triclinic ordered Hf$_{0.875}$Ti$_{0.125}$O$_2$ (P1, triclinic) / r2SCAN / position of the strongest Raman peak: 150 cm^-1 / area percentage of the strongest Raman peak: 6 / absolute Raman scattering efficiency of the strongest line: 66 ×10⁻⁹ per cm per sr / differential Raman cross section per unit volume summed over all lines: 1100 ×10⁻⁹ per cm per sr / average electronic permittivity ε$_{el}$: 4.94
monoclinic Ga2 O5 Ti1 (P2$_1$, monoclinic) / r2SCAN / ΔE$_{hull}$: 40 meV atom⁻¹ / cohesive energy of the solid: 5.58 eV/atom / density: 5.02 g/cm^3
orthorhombic As1 Ru1 Sb1 (Pmn2$_1$, orthorhombic) / r2SCAN / highest phonon frequency ω$_{max}$: 299 cm^-1 / highest zone-center longitudinal optical phonon frequency: 298 cm^-1 / mean phonon frequency: 184 cm^-1 / equivalent Debye temperature for the first phonon frequency moment: 353 K / width of the widest forbidden frequency range between phonon bands: 0 cm^-1 / zero-point vibrational energy (ZPVE): 34.2 meV atom⁻¹
rhombohedral B2 Mn1 O6 Zr1 (R-3, rhombohedral) / r2SCAN+U / vibrational free energy at 50 K: 96 meV atom⁻¹ / vibrational free energy at 100 K: 95 meV atom⁻¹ / vibrational free energy at 200 K: 88 meV atom⁻¹ / vibrational free energy at 298 K: 75 meV atom⁻¹ / vibrational free energy at 600 K: 6 meV atom⁻¹ / vibrational free energy at 1000 K: -138 meV atom⁻¹
orthorhombic Cu1 Ga1 Se1 Te1 (I2$_1$2$_1$2$_1$, orthorhombic) / HSE06+SOC / thermopower of the undoped material at 600 K assuming DOS-proportional scattering: -906 μV K⁻¹ / thermopower of the undoped material at 900 K assuming DOS-proportional scattering: -606 μV K⁻¹
orthorhombic La2 N4 W1 (Fddd, orthorhombic), at 600 K / r2SCAN / size of cubic forces relative to harmonic forces in per cent for classical thermal motion: 19 / % of heat-carrying phonon scattering from 4ph processes: 7 / percentage of lattice thermal conductivity from wave-like tunnelling: 13
post-spinel Mn$_3$O$_4$ / r2SCAN+U / Mn a-axis RMS displacement at 298 K: 0.075 Å / Mn rms displacement from equilibrium along b, ⟨u_b²⟩^(1/2), at 298 K: 0.070 Å / r.m.s. amplitude of thermal vibration of Mn along the c-axis at T = 298 K: 0.077 Å / O a-axis RMS displacement at 298 K: 0.084 Å / O rms displacement from equilibrium along b, ⟨u_b²⟩^(1/2), at 298 K: 0.076 Å / r.m.s. amplitude of thermal vibration of O along the c-axis at T = 298 K: 0.077 Å
monoclinic Ag2 Al1 Cr2 S6 (C2/m, monoclinic) / r2SCAN (remark: may be too low, without LO-TO splitting) / highest phonon frequency ω$_{max}$: 421 cm^-1
monoclinic B1 Cs3 P2 (C2/c, monoclinic) / r2SCAN and r2SCAN+rVV10 / highest longitudinal-optic (LO) polar mode frequency: 1169 cm^-1
AgFeCr4Se8 (F-43m) / r2SCAN / mean phonon frequency ⟨ω⟩ for Ag atoms: 101 cm^-1 / mean phonon frequency ⟨ω⟩ for Fe atoms: 184 cm^-1 / mean phonon frequency ⟨ω⟩ for Cr atoms: 213 cm^-1 / mean phonon frequency ⟨ω⟩ for Se atoms: 155 cm^-1
Si-III, conduction electrons / HSE06+SOC / highest power factor normalised by the relaxation time at 300 K: 33 ×10¹⁰ W/(m K² s) / highest power factor normalised by the relaxation time at 600 K: 71 ×10¹⁰ W/(m K² s) / highest power factor normalised by the relaxation time at 900 K: 100 ×10¹⁰ W/(m K² s)
TeO2 (Ima2) / r2SCAN / position of the strongest Raman peak: 787 cm^-1 / area percentage of the strongest Raman peak: 19 / absolute Raman scattering efficiency of the strongest line: 390 ×10⁻⁹ per cm per sr / differential Raman cross section per unit volume summed over all lines: 2000 ×10⁻⁹ per cm per sr / average electronic permittivity ε$_{el}$: 4.47 [expt.: TeO2 (alpha, tetragonal paratellurite, P41212): electronic permittivity 5.38 (single crystal, along c, 300 K, FT-IR reflectance)]